Simulation summary

Within GGA-PBEsol, LiIr2AgO6 (R3, rhombohedral) is found to have a V/N of 10.6 Å³/atom.
Mg2Ni10As3P (C2, monoclinic) (biaxial ε∥ = +1.5%, (010) plane) was studied in GGA-PBEsol, where its V/N equals 12.9 Å³/atom.
Within HSE06+D3, C16H11ISe (P1) is found to have a V/N of 12.1 Å³/atom.
Within SevenNet-l3i5 (machine-learned potential), IrRhSi2 (P21/m) (-1% biaxial strain in the (010) plane) is found to have a V/N of 14.2 Å³/atom.
Within GAM, CaTcF6 (P312, trigonal) is found to have a V/N of 15.4 Å³/atom.
K6ZnCdH10 (I-42m, tetragonal) (biaxial ε∥ = +2%, (001) plane) was studied in GGA-PBEsol, where its V/N equals 18.0 Å³/atom.
dimorphite (As4S3) (Pnma, orthorhombic) (external pressure of 2 GPa) was studied in CHGNet 0.3.0+D3(BJ) (machine-learned potential) (remark: doubtful: it relaxed to a cell whose proportions differ from the given one's by over 8%), where its V/N equals 20.0 Å³/atom. Experimentally, As4S3 (Pnma) at ambient pressure has a volume of 26.08 Å³/atom (diffraction).
Within r2SCAN+rVV10, Sc4RuNi2Zn (R-3m, rhombohedral) is found to have a V/N of 16.3 Å³/atom.